Simulation summary

Li5Mg3MoO8F [R3] by r2SCAN → G 70 GPa, Young's modulus E 171 GPa
CaCdB2O5 [P1] by r2SCANh → theoretical bandgap 4.7 eV
SrCaGe [Pnma] by PBE → volume 31 A^3/atom; vs expt.: volume 30.77 Å³/atom (diffraction)
Fe2Ga2GeN5 [C2] by r2SCAN → largest local moment 3.22 μ_B, μ_0M_s 0.00 T, magnitude of the spin polarization at the Fermi level 0.0 %, energy change from FM to the most stable non-FM ordering -185 meV per magnetic atom
BaMnCuP2 [P4/nmm] by r2SCAN → ΔE_f -0.8 eV/atom
KCo2As2 [I4/mmm] by r2SCAN → D_calc 5.33 g/cc, energy relative to the most stable decomposition products -53 meV per atom, cohesion energy 3.58 eV/atom, N(E_F) 0.36 per eV per atom
Sb2Te2S [P-3m1] by r2SCAN+rVV10 → magnetic moment per atom 0.0 Bohr magnetons per atom
InGaS2 [I4/mcm] by r2SCAN+rVV10 → magnetic moment per atom 0.0 Bohr magnetons per atom